Simulation summary

crystal  space group  measured  theory  result
Mg3FePd12  P4/mmm  -  r2SCAN meta-GGA  average Mg Bader charge 1.62 e; average Fe Bader charge 0.86 e; average Pd Bader charge -0.48 e
Y<sub>2</sub>Pt<sub>4</sub>GaAl  P-3m1  -  r2SCAN meta-GGA  Bader volume averaged over Y sites 14.2 Å^3; Bader volume averaged over Pt sites 24.8 Å^3; Bader volume averaged over Ga sites 14.0 Å^3; Bader volume averaged over Al sites 7.5 Å^3
Fe<sub>2</sub>TiTe<sub>3</sub>  P2<sub>1</sub>/m  -  r2SCAN+rVV10  Te 5p electron count per atom (filled states) 4.5; DOS-weighted average of E − E<sub>F</sub> over occupied Te 5p states -3.24 eV
Ba6Rh2Au  C2/m  -  r2SCAN meta-GGA  Ba 5d PDOS at E<sub>F</sub> (states/eV/Ba atom) 0.67; Rh 4d PDOS at E<sub>F</sub> (states/eV/Rh atom) 0.20; Au 5d PDOS at E<sub>F</sub> (states/eV/Au atom) 0.026
V3Rh2  I4/mmm  -  r2SCAN meta-GGA  Bader volume averaged over V sites 11.1 Å^3; Bader volume averaged over Rh sites 17.1 Å^3
C<sub>2</sub>H<sub>2</sub>N<sub>10</sub>Rb<sub>2</sub>  P2<sub>1</sub>/c  -  r2SCAN+rVV10  K<sub>0</sub> 24 GPa
C<sub>9</sub>H<sub>21</sub>AuBr<sub>5</sub>P  Cc  -  r2SCAN+rVV10  volume 11.8 Å3/atom
BaRh(SO<sub>4</sub>)<sub>2</sub>  P-1  -  r2SCAN meta-GGA  Bader volume averaged over Ba sites 25.2 Å^3; Bader volume averaged over Rh sites 15.1 Å^3; Bader volume averaged over S sites 3.6 Å^3; Bader volume averaged over O sites 15.1 Å^3
Sc<sub>2</sub>Ir<sub>3</sub>Si<sub>5</sub>  Ibam  -  r2SCAN meta-GGA  formation enthalpy -0.93 eV atom⁻¹
La<sub>2</sub>CuAu  P2<sub>1</sub>/m  -  r2SCAN meta-GGA  Bader volume averaged over La sites 25.0 Å^3; Bader volume averaged over Cu sites 24.3 Å^3; Bader volume averaged over Au sites 31.9 Å^3
VCrRhIr  Pmmm  -  r2SCAN meta-GGA  interband contribution to ε<sub>2</sub> at 3 eV 25; interband contribution to ε<sub>2</sub> at 5 eV 9.7
SrRh<sub>6</sub>Bi<sub>4</sub>  P-6m2  -  r2SCAN meta-GGA  average Sr Bader charge 1.37 e; average Rh Bader charge -0.42 e; average Bi Bader charge 0.28 e
mullite-type Bi<sub>2</sub>Fe<sub>4</sub>O<sub>9</sub>  -  bulk modulus 74 GPa (X-ray diffraction in a diamond anvil cell)  r2SCAN+U  dE_g/dP -10.4 meV/GPa; calculated ∂E<sub>g</sub>/∂(ln V) 0.91 eV; calculated dE_g^dir/d ln V 0.78 eV; slope of ln(magnetic moment) vs. ln(volume) 0.06; bulk modulus (K) 87.0 GPa
Mn<sub>2</sub>TiS<sub>4</sub>  C2/m  -  r2SCAN meta-GGA  K<sub>0</sub> 70 GPa
CaAg<sub>2</sub>InF<sub>8</sub>  P2/m  -  HSE06 hybrid DFT  calculated smallest direct band-gap energy E<sub>g</sub>,dir 0.44 eV
Zr<sub>6</sub>ZnTe<sub>2</sub>  P-62m  -  r2SCAN meta-GGA  average Zr Bader charge 0.86 e; average Zn Bader charge -1.67 e; average Te Bader charge -1.73 e
YScCSe  P-6m2  -  r2SCAN meta-GGA  interband contribution to ε<sub>2</sub> at 0.5 eV 0.00; interband contribution to ε<sub>2</sub> at 0.75 eV 1.9; interband contribution to ε<sub>2</sub> at 1 eV 5.2; interband contribution to ε<sub>2</sub> at 1.25 eV 5.5; interband contribution to ε<sub>2</sub> at 1.5 eV 5.8; interband contribution to ε<sub>2</sub> at 2 eV 8.8
UCo<sub>3</sub>B<sub>2</sub>  P6/mmm  -  r2SCAN meta-GGA  net magnetization 0.27 Bohr magnetons per atom
Al<sub>7</sub>C<sub>3</sub>N<sub>3</sub>  P6<sub>3</sub>mc  -  HSE06 hybrid DFT  calculated band gap E<sub>g</sub> 0.00 eV
orthorhombic barium iodide  -  volume 42.18 Å³/atom (diffraction)  r2SCAN+rVV10  volume 41.7 Å3/atom
Sr<sub>5</sub>InSi<sub>2</sub>  I4/mcm  -  r2SCAN meta-GGA  first-neighbor distance r(Si–Si) 2.48 Å; nearest-neighbour bond length d(Sr–Si) 3.27 Å; nearest-neighbour bond length d(Sr–In) 3.58 Å
La<sub>3</sub>Ir<sub>2</sub>Al<sub>4</sub>  C2/m  -  r2SCAN meta-GGA  Fermi-level DOS including spin-orbit effects 0.63 per eV per atom; cohesive energy including spin-orbit coupling 5.00 eV atom⁻¹
K3Tl3NiF8  R-3m  -  r2SCAN+U shifted to the HSE06 gap  real part of the refractive index at 589 nm with the electric field perpendicular to c 1.73; n<sub>c</sub>(589 nm) 1.68
TiVNi  P4/nmm  -  r2SCAN meta-GGA  magnitude of the V quadrupole coupling constant 3.37 MHz; highest ν<sub>NQR</sub>(V) 0.723 MHz; electric field gradient V<sub>zz</sub> at Ni -4.35 ×10²¹ V/m²; EFG asymmetry parameter η at the Ni site 0.02; magnitude of the Ni quadrupole coupling constant 17.1 MHz; highest ν<sub>NQR</sub>(Ni) 8.53 MHz
La<sub>3</sub>Cu<sub>4</sub>Zn<sub>7</sub>  C2/m  -  r2SCAN meta-GGA  volume 18.3 Å3/atom
TlCdVO<sub>4</sub>  P2<sub>1</sub>/m  -  HSE06 hybrid DFT  calculated smallest direct band-gap energy E<sub>g</sub>,dir 4.30 eV; calculated band gap with SOC 3.94 eV; calculated direct gap E<sub>g</sub>,dir with spin-orbit coupling included 4.27 eV
BiZnCoO5  P21/c  -  HSE06 hybrid DFT  max abs(m) in Co atomic spheres 2.95 μB; max abs(m) in O atomic spheres 0.16 μB
CsMg<sub>4</sub>AsP<sub>2</sub>  P4/mmm  -  r2SCAN+rVV10  calculated band gap E<sub>g</sub> 1.53 eV
Ca<sub>2</sub>MgV<sub>2</sub>O<sub>8</sub>·2H<sub>2</sub>O  P-1  -  r2SCAN meta-GGA  electron band mass 5.40 m_e
Ti<sub>3</sub>FeAl<sub>3</sub>Ge<sub>2</sub>  P-62m  -  r2SCAN meta-GGA  electric field gradient V<sub>zz</sub> at Al -2.28 ×10²¹ V/m²; EFG asymmetry parameter η at the Al site 0.11; magnitude of the Al quadrupole coupling constant 8.08 MHz; highest ν<sub>NQR</sub>(Al) 2.42 MHz; electric field gradient V<sub>zz</sub> at Ge -2.60 ×10²¹ V/m²; EFG asymmetry parameter η at the Ge site 0.00
Bi<sub>2</sub>PdAuO<sub>6</sub>  P2<sub>1</sub>/c  -  r2SCAN meta-GGA  Pugh ratio (K/G) 5.37; longitudinal elastic wave velocity (v<sub>l</sub>) 3.46 km s⁻¹; v<sub>t</sub> 1.34 km s⁻¹; Debye-averaged speed of sound 1.51 km s⁻¹; Debye temperature (Θ<sub>D</sub>) 186 K; κ<sub>L</sub>,min 0.58 W/m·K
zinc tin antimonide  P-4m2  -  r2SCAN+rVV10  interband contribution to ε<sub>2</sub> at 0.5 eV 2.7; interband contribution to ε<sub>2</sub> at 0.75 eV 3.3; interband contribution to ε<sub>2</sub> at 1 eV 4.7; interband contribution to ε<sub>2</sub> at 1.25 eV 7.5; interband contribution to ε<sub>2</sub> at 1.5 eV 13; interband contribution to ε<sub>2</sub> at 2 eV 10